First-principles data

Li2SrAg2Sb2 in R-3m, (10-14) surface / r2SCAN / surface formation energy 0.58 J/m²
monoclinic copper monoxide in C2/c, No. 15 / Boltzmann equation in r²SCAN+U (remark: without scattering by spins) / r2SCAN+U Boltzmann-transport phonon thermal conductivity anisotropy factor (highest/lowest direction) at T = 300 K 2.17 / minimum over directions of the lattice thermal conductivity κl at 300 K from Boltzmann transport using r2SCAN with a Hubbard U correction 31.72 W/(m·K) / mean phonon thermal conductivity κph at 300 K calculated using r2SCAN with a Hubbard U correction 48.42 W/(m·K); vs experimental value: thermal conductivity = 17.7 W/(m K) (ceramic, 310.9 K)
Fe2MgO6Pd in R3, No. 146 / r2SCAN / ΔEf -1.55 eV atom⁻¹
cobaltite (cobalt arsenide sulfide) / r2SCAN / density 6.41 g/cm³ / decomposition energy (negative if stable) 6 meV/atom / cohesive energy 3.99 eV atom⁻¹; vs experimental value: density = 6.33 g/cm³ (cobaltite, from specific gravity)
PtSSb in P2_13, No. 198, compare: mixture / LDA / volume V calculated within the local density approximation (LDA) 19.26 Å³ per atom / LDA formation energy -0.474 eV atom⁻¹
GaO3Sc in C2/m, No. 12 / r²SCAN, without spin-orbit coupling, over all directions / me* 0.49 m₀
C6Yb in P6_3/mmc, No. 194 / time-dependent r²SCAN / position of the main maximum of −Im(1/ε) in TD-DFT 23.4 eV
LiHf4Te8 in C2/m / r2SCAN / spin polarization P of the electric current (P < 0 for minority spin) 0.00 % / ωp,min over all directions 0.84 eV / largest principal value of the plasma frequency tensor 2.91 eV / electron mean free path–resistivity product λρ_0 39.1 10⁻¹⁶ Ω m² / best-axis ρλ product 27.3 10⁻¹⁶ Ω m² / resistivity–mean free path product along the least favorable axis 286.6 10⁻¹⁶ Ω m²
YCu3Te3 in R-3 / r2SCAN / ΔEf -0.61 eV atom⁻¹
Sb2Tb3Te in C2/c, No. 15 / r²SCAN+rVV10 / V/N 29.4 Å³ per atom
BMg2 in R-3m, No. 166 / r²SCAN, from the Fermi surface / ⟨ħω_p⟩ 5.86 eV
Sb2TeCl in R-3m / r²SCAN+rVV10 / net magnetic moment μ 0.00 μ_B/atom
STeZr in P3m1, No. 156 / r²SCAN+rVV10 / rigidity modulus 21 GPa / E-modulus 51 GPa
CoRuSe4 in P21/c / r2SCAN / ΔEf -0.41 eV atom⁻¹
Sr3Zn2Ga3 in Cmcm / r2SCAN / net magnetic moment μ 0.00 μ_B/atom
Ca3MoO6 in P2_1/c, No. 14 / r2SCAN / density 4.06 g/cm³ / decomposition energy (negative if stable) 8 meV/atom / cohesive energy 5.83 eV atom⁻¹
AlIr3Y2 in R-3m, No. 166 / r2SCAN / ΔEf -0.98 eV atom⁻¹
ZnAl2O4 spinel in Fd-3m / r²SCAN with independent particles and HSE06's gap, at long wavelengths / Δn(ω→0) in the IPA 0.000 / zero-frequency IPA refractive index n(0) 1.74; vs experimental value: refractive index = 1.805 (gahnite (spinel), at 589 nm, natural mineral)
Ag2BeGeO4 in I-4, No. 82 / HSE06 / computed lowest direct bandgap 2.52 eV / computed band gap in the presence of spin-orbit coupling 2.17 eV / density 6.32 g/cm³ / decomposition energy (negative if stable) 24 meV/atom
PtTe in R-3m / r²SCAN+D4 / density 11.63 g/cm³ / decomposition energy (negative if stable) -6 meV/atom / Fermi-level density of states 0.44 per eV per atom
wurtzite-derived N3PZn2 / HSE06 / computed bandgap 4.16 eV; vs experimental value: band gap = 3.7 eV (powder, diffuse reflectance)
HfPS in Immm, No. 71 / Boltzmann equation in r²SCAN / off-diagonal share of the lattice thermal conductivity at 300 K from r2SCAN Boltzmann transport 0.61 % / r2SCAN BTE mode-averaged phonon linewidth normalized by frequency at 300 K 0.60 %
AlF5Na2 in Cmcm, No. 63 / HSE06 (remark: with a line 82% as strong at 627 cm⁻¹) / frequency ω of the mode with the highest IR intensity at the HSE06 level 335 cm^-1
CsN2V in Fd-3m, No. 227 / HSE06 / computed bandgap 1.26 eV